LiNbO3-type ZnPbO3: calculated and measured properties

Lattice constant c. Calculations give 14.38 Å with HSE06, 14.33 Å with PBEsol and 14.35 Å with r2SCAN. Measurements give 14.332 Å (powder, synchrotron X-ray diffraction).

Lattice constant a. Calculations give 5.411 Å with HSE06, 5.433 Å with PBEsol and 5.429 Å with r2SCAN. Experiment gives 5.416 Å (powder, synchrotron X-ray diffraction).